Simulation summary

## ScYN2 [P3m1, no. 156]
PET-MAD-S 1.6 (machine-learned potential) results
lowest optical phonon at the zone centre (negative if imaginary): 87.03 cm⁻¹

## AuSiAs [F-43m, no. 216], at the lattice parameters of NiSiAs
PBEsol results
calculated band gap: 0.0 eV

## Cu2Ni [Fm-3m, no. 225]
PBEsol results
remark: without LO-TO splitting
highest zone-center phonon: 274 cm⁻¹

## NiBaAs [P213, no. 198]
PBE results
formation energy: -0.8 eV per atom

## RbAu5 [P6/mmm]
r2SCAN results
remark: doubtful
lattice constant c: 4.464 Å
experimental value: a = 5.76, c = 4.448 Å (diffraction)

## AlIn5N3Sb3 [Pm, no. 6]
LDA results
calculated band gap: 0.0 eV

## Ti2FeMnO6 [R3, no. 146], at 1.5 gigapascals
HSE06 results
magnetic moment: 0.1 μB per atom

## lithium tantalate [Pnma, no. 62]
HSE06@PBE results
calculated band gap: 4.3 eV
experimental value: LiTaO3 (near-stoichiometric ferroelectric LiTaO3, R3c): optical gap 4.7 eV (UV-visible-NIR absorption)

## Zr5HfN6 [P2/m, no. 10], +1.2% equibiaxial strain in (001)
PBEsol results
lattice constant a: 5.633 Å
lattice constant b: 3.250 Å
lattice constant c: 7.796 Å
density: 8.360 g/cm³
mean distance to the nearest neighbour: 2.267 Å
shortest distance from Zr to its first shell of neighbours: 2.272 Å

## AlGa5N2P4 [Cm, no. 8], uniaxially strained by -1% along [010]
HSE06@PBE results
calculated band gap: 1.0 eV

## MgMn2SbBi [P3m1, no. 156]
RPBE results
density of states within about 0.2 eV of the Fermi level: 0.943 states/eV per atom
spin polarisation near the Fermi level: 5.27 %
largest spin moment on one atom: 1.661 μB

## Mo4Ta2CN5 [P3m1, no. 156]
revPBE results
remark: doubtful: it includes the strain energy of another functional's geometry
formation energy: -0.4 eV per atom

## Ni3Fe5 [Cmmm, no. 65], biaxially strained by +2.4% in the (100) plane, cell otherwise fixed
optB88-vdW results
magnetic moment: 1.6 μB per atom
experimental value: unstrained Fe0.625Ni0.375 (alloy): saturation moment per atom 1.914 μB (2 K, mean moment, mainly fcc)

## magnesium metagermanate [P4mm, no. 99]
GW (G0W0 from LDA) results
calculated smallest direct gap: 4.528 eV
experimental value: MgGeO3 (Pbca): optical gap 5.68 eV (polycrystal, 295 K, diffuse reflectance)

## diamond-cubic germanium
r2SCAN results
calculated band gap: 0.3 eV

## AlGa3P3As [Cm, no. 8], biaxially strained by +3% in the (010) plane, cell otherwise fixed
GFN1-xTB (tight binding) results
energy relative to the unstrained cell: 18.68 meV/atom
mean in-plane stress, positive in tension: 4.162 GPa

## CdLiF3 [Pm-3m, no. 221]
HSE06@PBE results
calculated band gap: 3.6 eV

## Sc2GeSiO7 [Cm, no. 8]
r2SCAN results
lattice constant a: 6.536 Å
lattice constant b: 8.624 Å
lattice constant c: 4.816 Å
density: 3.794 g/cm³
mean distance to the nearest neighbour: 1.749 Å
β of the conventional cell: 102.6 °

## TiLi4CO6 [C2, no. 5], -2% equibiaxial strain in (001)
r2SCAN results
volume: 10 Å³ per atom

## β-Sn3N4 [P63/m]
optB88-vdW results
remark: doubtful: it includes the strain energy of another functional's geometry
formation energy: 0.2 eV per atom

## InGaAlN3 [Cm], Cm order with 57% unlike pairs
LDA results
remark: doubtful: it includes the strain energy of another functional's geometry
formation energy: -0.9 eV per atom

## RuBiO3 [R3m, no. 160]
MACE-MPA-0 (machine-learned potential) results
shear modulus (Hill average): 42.71 GPa
Young's modulus (Hill average): 114.3 GPa
elastic constant C11: 179.8 GPa
elastic constant C12: 97.84 GPa
elastic constant C13: 85.44 GPa
elastic constant C33: 163.1 GPa

## TiTaW2N4 [P3m1]
RPBE results
density of states within about 0.2 eV of the Fermi level: 0.496 states/eV per atom

## L12 PdFe3 [Pm-3m, no. 221], at 3 gigapascals
PBE results
density of states within about 0.2 eV of the Fermi level: 1.073 states/eV per atom
mean Fermi velocity: 2.874 10⁵ m/s
spin polarisation near the Fermi level: -75.73 %
largest spin moment on one atom: 2.757 μB

## ordered Sn0.5Ge0.5O [P4/nmm, no. 129], -1.5% equibiaxial strain in (001)
rev-vdW-DF2 results
volume: 16 Å³ per atom

## HfTiBr8 [P2]
SevenNet-l3i5+D3(BJ) (machine-learned potential) results
volume: 31 Å³ per atom

## CdHgZn2S4 [P3m1], +1.2% biaxial strain in the (0001) plane
SevenNet-0 (machine-learned potential) results
volume: 24 Å³ per atom

## YSi2TaO8 [I-4m2, no. 119]
LDA results
remark: doubtful: it includes the strain energy of another functional's geometry
formation energy: -3.3 eV per atom

## Zr3GeO8 [I-42m]
PBEsol results
volume: 11 Å³ per atom
experimental value: volume 10.91 Å³/atom (diffraction)

## AlFeLa2O6 [I4/m, no. 87], +1.5% equibiaxial strain in (110)
MACE-MPA-0 (machine-learned potential) results
energy relative to the unstrained cell: 4.571 meV/atom
mean in-plane stress, positive in tension: 4.109 GPa

## Ba4GeBr4 [P-43m, no. 215]
SCAN results
formation energy: -1.8 eV per atom

## B20 MnSi [P213], +1.6% uniaxial strain along [111], other dimensions held
LDA results
density of states within about 0.2 eV of the Fermi level: 0.673 states/eV per atom
spin polarisation near the Fermi level: -41.33 %
largest spin moment on one atom: 1.124 μB
experimental value: unstrained MnSi (B20, P213): ordered moment 0.4 μB (for Mn, approximate, helical ordered state)